Crystal & Space group & System & experiment & Method & Remark & Result \\
\hline
chalcostibite CuSbS2 & Pnma & Cr substituting for Cu, 1 in 8 & CuSbS2 (Pnma): optical gap 1.5 eV (surface oxidised to antimony oxide, optical measurements) & r2SCAN+rVV10 & - & calculated largest energy gap near the Fermi level 0.285 eV; calculated energy gap between occupied and unoccupied states 0.285 eV \\
N₅Ti₃Zr₂ & Immm & - & - & LDA & - & average DOS within approximately ±0.2 eV of the Fermi level 0.424 states/eV per atom \\
CuNiSc & I4mm & Cu-site Mn, 1 out of 9 & - & PET-OMat-S (machine-learned potential) & - & energy of substitution 0.72 eV \\
Ag₅InSr & I4̄m2 & (100) surface plane, 3.6 Å thick film & - & r2SCAN+D4 & - & work function φ 4.25 eV \\
AuSb₃Sn₄ & Pmn2₁ & (010) surface plane, 8.0 Å thick film & - & rMS-RPBEl & - & ionisation energy 4.50 eV \\
CHfNZr & P3m1 & Hf-site W (next to 6 C), 1 out of 8 & - & PBEsol & - & energy of substitution 1.29 eV \\
Ge₄HfNi₂Zr & P4mm & Ni-site Pt, 1 out of 8 & - & r2SCAN & - & energy of substitution -0.14 eV \\
Al₂As₃Ga & Pmn2₁ & - & - & PBEsol & without LO-TO splitting & highest phonon wavenumber at q = 0 (without LO–TO splitting) 373 1/cm \\
MnMoNbTa & P4mm & Mn-site Fe, 1 out of 8 & - & mBEEF & doubtful: it includes the strain energy of another functional's geometry & energy of substitution -0.05 eV \\
BPd₆Y₂ & P4/mmm & neutral B vacancy, 36-atom supercell & - & HSE06 & - & average DOS within approximately ±0.4 eV of the Fermi level 0.196 states/eV per atom \\
Al₆Sc₂Zr & P6/mmm & (101̄0) surface plane, 19.9 Å thick film & - & PET-MAD-S 1.6 (machine-learned potential) & - & surface formation energy 1.32 J m⁻² \\
AlTaTiW & - & (110)-oriented film, approximately 12 Å thick, with Cu on the outermost Al sites & - & WC & - & average DOS within approximately ±0.2 eV of the Fermi level 0.743 states/eV per atom \\
Mg₂S₅Zn₃ & I4̄m2 & (100) surface plane, 5.8 Å thick film & - & HSE06 & - & calculated lowest direct band-gap energy E_dir 3.415 eV \\
PbSnTe2 & R3m & neutral Te-on-Sn antisite, 28-atom cell & - & r2SCAN & - & mean outward relaxation of the nearest neighbours around the defect 0.067 Å; largest host-atom relaxation distance 0.642 Å \\
Ga₂SrZn & Cmcm & - & - & MACE-MPA-0 (machine-learned potential) & - & enthalpy of formation -0.35 eV atom⁻¹ \\
Cu₄GeNi₂O₁₀Si & Cm & - & - & r2SCAN & - & highest spin moment of any atom 1.695 μ_B; mixing enthalpy with respect to C2/m Cu₂NiSiO₅ and C2/m Cu₂NiGeO₅ 1.513 meV/atom \\
N₆Nb₃TiZr₂ & P3m1 & neutral Zr vacancy (site 2 of 2), 48-atom host supercell, chemical potentials taken from the elemental phases & - & PBEsol & - & E_f 3.31 eV \\
BaPb₃ & - & (0001)-oriented film, approximately 14 Å thick, with Sn on the outermost Pb sites & - & HSE06 & - & work function φ 3.29 eV \\
AuP₄Sn₅ & I4/mmm & (100) surface plane, 7.8 Å thick film & - & HSEsol & doubtful & average DOS within approximately ±0.2 eV of the Fermi level 0.309 states/eV per atom \\
Ti3AsSe3 & P63/m & (0001) surface, 8.8 Å film & - & r2SCAN+SOC & - & average DOS within approximately ±0.2 eV of the Fermi level 1.041 states/eV per atom \\
Nb₂PtS₄Se₂ & C2/m & - & - & LDA & - & enthalpy of formation -1.03 eV atom⁻¹ \\
Li₃NbO₄ & Pmn2₁ & (010) surface plane, 11.2 Å thick film & - & PBEsol & - & ionisation energy 6.37 eV \\
Si & P2₁/m & - & Si (diamond cubic, Fd-3m): band gap 1.1 eV & HSE06 & - & calculated largest energy gap near the Fermi level 1.356 eV; calculated energy gap between occupied and unoccupied states 1.356 eV \\
AlCa₂GaIr₂ & C2/c & (001) surface plane, 6.2 Å thick film & - & BLYP & - & work function φ 2.82 eV \\
C₃Cr₂Ti₂ & C2/m & (110) surface plane, 11.3 Å thick film & - & LDA & - & average DOS within approximately ±0.2 eV of the Fermi level 0.690 states/eV per atom \\
AlC₂Hf & P4/mmm & - & - & r2SCAN & - & a 3.200 Å; unit cell dimension c 4.462 Å \\
Br₂H₄MnO₂ & C2/m & neutral H vacancy, 36-atom host supercell, chemical potentials taken from the elemental phases & - & PBEsol & not the ground state & E_f 1.25 eV \\
BaIn₂Te₄ & P4/nbm & - & - & r2SCAN & - & calculated electronic band gap 1.26 eV \\
Ba₆NiPt & P3̄1c & - & - & BEEF-vdW & doubtful: it includes the strain energy of another functional's geometry & enthalpy of formation -0.29 eV atom⁻¹ \\
GeNiPd & P4/nmm & Pd-site As, 1 out of 8 & - & PET-OMat-S (machine-learned potential) & - & energy of substitution 2.10 eV \\
GePtSn & F4̄3m & neutral Sn vacancy, 24-atom host supercell, chemical potentials taken from the elemental phases & - & PBEsol & doubtful & E_f 1.28 eV \\
RbCN5O2 & P1 & Na substituting for Rb, 1 in 4 & - & r2SCAN+D3(BJ)-ATM & doubtful: it includes the strain energy of another functional's geometry & energy of substitution 0.75 eV \\